HSE06 + spin-orbit coupling gives free carriers (electrons) in BaTaF7 [P2_1/m] (remark: The electrons are so heavy that they may hop rather than move in bands, which the calculation assumes) a (PF/τ)_max (300 K) of 3.6 ×10¹⁰ W/(m K² s), a (PF/τ)_max (600 K) of 2.6 ×10¹⁰ W/(m K² s) and a (PF/τ)_max (900 K) of 1.9 ×10¹⁰ W/(m K² s).
r²SCAN gives Pb3TiO5 [P2_1] (remark: signs depend on the cell's orientation) a piezoelectric coefficient d34 of -15.3 pC/N and a piezoelectric coefficient d36 of 1.5 pC/N.
r²SCAN predicts that BaSrMgSi2O7 [P21] has a static relative permittivity of 7.9.
r²SCAN predicts that M'-type ytterbium tantalate has a volume of 11.9 Å^3/atom. In the lab, YbTaO4 (P2/c) shows a volume of 11.96 Å³/atom (diffraction).
r²SCAN gives LuBi2O4Br [P4/mmm] (absolute temperature 300 K) a phonon frequency below which 50% of the heat is carried of 57 cm⁻¹ and a phonon frequency below which 90% of the heat is carried of 294 cm⁻¹.
r²SCAN gives CdZnO2 [Pna2_1] a Fröhlich α (electrons) of 0.416, a polaron binding energy for electrons of 25 meV, a conduction-band polaron mass of 0.12 m_0, a Fröhlich coupling constant α for holes of 1.45, a binding energy of the hole polaron of 89 meV and a polaron effective mass mp* (holes) of 2.2 m_0.
r²SCAN gives Sr3In2F12 [P4/mbm] a wavenumber of the highest-lying longitudinal polar phonon of 490 cm⁻¹.
r²SCAN gives K3Nb3O6(BO3)2 [P-62m] (remark: has imaginary modes) a minimum phonon frequency (negative if imaginary) of -140 cm⁻¹, an upper limit of the phonon spectrum of 1408 cm⁻¹ and a highest zone-centre LO frequency of 1408 cm⁻¹.